lead dioxide in I41/amd, no. 141, +1% (100) biaxial strain by optPBE-vdW => mean atomic volume 17.1 Å^3/atom [experiment: unstrained PbO2 (P42/mnm): volume = 13.88 Å³/atom (diffraction)]
ReB3 in R-3m, -1.5% biaxial strain in the (0001) plane by r²SCAN => mean atomic volume 8.9 Å^3/atom
MoNi2Si2 in I4/mmm, no. 139 by TM => mean atomic volume 12.2 Å^3/atom
ordered Mg0.5Cd0.5S in P4/mmm, no. 123 by r²SCAN0 => mean atomic volume 19.0 Å^3/atom
Rh8V in I4/mmm, no. 139 by HSE => mean atomic volume 13.4 Å^3/atom
SnAu2SbBi2 in Cm, at 2 GPa by GGA-PBEsol => mean atomic volume 26.1 Å^3/atom
C6H3Br3 in C2/c by r²SCAN+D3(BJ) => mean atomic volume 16.1 Å^3/atom
Ni2Mo3O8 in P63mc, -1% biaxial strain in the (0001) plane by GGA-PBEsol (remark: doubtful: this method may have relaxed the cell to another structure than the given one) => mean atomic volume 10.9 Å^3/atom
GeIn2 in Fm-3m, no. 225 by r²SCAN => mean atomic volume 26.5 Å^3/atom
Zr2WTi2C5 in R3m, -1% uniaxial strain along [0001] by GGA-PBEsol => mean atomic volume 11.0 Å^3/atom
Pb2Sn4MgCdTe8 in Fmmm by PET-MAD-S 1.6 (machine-learned potential) => mean atomic volume 31.8 Å^3/atom
Ag2CdPbO4 in P2/m by GGA-PBEsol (remark: doubtful: it relaxed to a cell whose proportions differ from the given one's by over 8%) => mean atomic volume 13.9 Å^3/atom